triclinic CuPdC in P-1
functional: DFT-r2SCAN
volume: 11.8 Å³/atom

tetragonal PtPdCo6 in P4/mmm
functional: DFT-r2SCAN
volume: 12.1 Å³/atom

tetragonal MnLiP in P4/nmm
functional: DFT-r2SCAN
volume: 16.4 Å³/atom

monoclinic HfFe2Se4 in C2/c
functional: HSE06+D3
volume: 22.4 Å³/atom

orthorhombic Ta3ScN6 in Pmc21
functional: DFT-r2SCAN
volume: 10.2 Å³/atom

rhombohedral Al2Ru3MnZr6O2 in R-3m
functional: DFT-PBEsol
volume: 15.1 Å³/atom

orthorhombic ZnSr in Cmcm
functional: DFT-r2SCAN
volume: 31.3 Å³/atom

tetragonal Nb2Na2Sb2O in I4/mmm
functional: DFT-r2SCAN
volume: 21.3 Å³/atom

rhombohedral BiLaO2 in R-3m
functional: r2SCAN+rVV10
volume: 20.9 Å³/atom

NaVF5 in C2/c
functional: r2SCAN+U
volume: 14.0 Å³/atom

tetragonal BiTiZr2 in I4/mcm
functional: DFT-r2SCAN
volume: 22.2 Å³/atom

trigonal IrPt2CoTe6 in P-31m
functional: r2SCAN+rVV10
volume: 23.5 Å³/atom

monoclinic arsenic telluride
functional: DFT-HSE06
volume: 30.2 Å³/atom
experiment: volume 28.45 Å³/atom (diffraction)

tetragonal H4Si5C2O8 in I-4
functional: r2SCAN+rVV10
volume: 15.8 Å³/atom

monoclinic AlSc2Cu5F24 in P2/m
functional: r2SCAN+U
volume: 16.3 Å³/atom

CuIr2O5 in P63/mmc
functional: DFT-r2SCAN
volume: 11.2 Å³/atom

orthorhombic Ni2CuSr4LiN4 in Fmmm
functional: DFT-r2SCAN
volume: 17.2 Å³/atom

Cs2Ba4Fe4Sn3O17 in R32
functional: DFT-HSE06
volume: 16.9 Å³/atom

orthorhombic CrTaTi in Cmmm
functional: DFT-r2SCAN
volume: 16.2 Å³/atom

CuCdO2 in P4/mmm
functional: r2SCAN+U
volume: 11.5 Å³/atom

triclinic PdTe4 in P1
functional: r2SCAN+rVV10
volume: 29.5 Å³/atom

monoclinic Te2S in C2
functional: r2SCAN+rVV10
volume: 30.5 Å³/atom

monoclinic SnSiF in P2/c
functional: r2SCAN+rVV10
volume: 20.6 Å³/atom

tetragonal Mo2Hf2N in P4/mmm
functional: DFT-r2SCAN
volume: 15.1 Å³/atom

TlGaSe2 in I4/mcm
functional: r2SCAN+rVV10
volume: 25.8 Å³/atom
experiment: volume 26.01 Å³/atom (diffraction)

tetragonal GeSb2O7 in P42/m
functional: r2SCAN+rVV10
volume: 11.5 Å³/atom

orthorhombic AlYSr2O5 in Pbcm
functional: r2SCAN+rVV10
volume: 13.3 Å³/atom

orthorhombic TiGa2S5 in Pmma, NM calculation
functional: r2SCAN+rVV10
volume: 22.2 Å³/atom

Cu3Co2Se4 in P-42m
functional: DFT-r2SCAN
volume: 19.0 Å³/atom

trigonal Bi3Sn2Cu in P-3
functional: r2SCAN+rVV10
volume: 30.9 Å³/atom

Mo5Si2 in I4/mmm
functional: DFT-r2SCAN
volume: 14.7 Å³/atom

Nb3VN4 in P63/mmc
functional: DFT-r2SCAN
volume: 10.4 Å³/atom